Calculated properties

[DD-r2SCANH with spin-orbit coupling] AgSCN in No. 160: calculated Eg = 4.61 eV [experiment: AgSCN (C2/c): band gap 3.4 eV (powder, nanostructure, diffuse reflectance)]
[HSE] ReSeS in F-43m: calculated Eg = 1.04 eV [experiment: ReSeS (alloy, P-1): optical gap 1.39 eV (exciton peak in optical absorption)]